CaAlZr6N8 (space group P3m1) was studied in PBEsol, where its E_form equals -1.8 eV atom⁻¹.
Experimentally, Y2S3 (P21/m) has a volume of 23.57 Å³/atom (293 K, diffraction). Within r2SCAN, Y2S3 (space group No. 176) is found to have a volume per atom of 30 A^3/atom.
SiTe2 (space group No. 14) (temperature: 300) was studied in r2SCAN, where its r2SCAN Boltzmann-transport lattice thermal conductivity κ_l along the best-conducting direction at room temperature equals 0.94 W/(m K), its isotope-pure κ_ph at room temperature, averaged over directions (BTE, r2SCAN) equals 0.82 W/(m K), its four-phonon scattering fraction for heat-carrying modes at room temperature from the Boltzmann transport equation with r2SCAN equals 10.9 %, its thermal-conductivity-weighted median phonon mean free path at room temperature from r2SCAN BTE calculations equals 26.0 nm, its κ_lat along the a axis at room temperature from the phonon Boltzmann equation in r2SCAN equals 0.86 W/(m K) and its b-axis lattice thermal conductivity at room temperature from the Boltzmann transport equation with r2SCAN equals 0.94 W/(m K).
Tb4Mn3GeO14(10-11) surface (space group No. 166) was studied in r2SCAN+rVV10 (remark: may be polar), where its surface formation energy equals 1.6 J/m².
Within r2SCAN+rVV10, PbIn2O4 (space group No. 62) is found to have a net magnetization of 0.0 μB/atom.
Within BEEF-vdW, ordered K0.5Na0.5Au2 (space group No. 216) is found to have a volume per atom of 23 A^3/atom.
Within phonons at Γ and the response to a field (r2SCAN+rVV10), Ag3Sn2Ge3P6 (space group No. 217) (temperature: 600, bands: hse06, carriers: holes, doping: 19) is found to have a relative permittivity ε_r (static, AMSET input) of 24.5 and an effective polar-optical-phonon (POP) energy of 17 meV.
Within HSE06, chalcopyrite MgSnSb2 is found to have a theoretical smallest direct gap of 1.03 eV.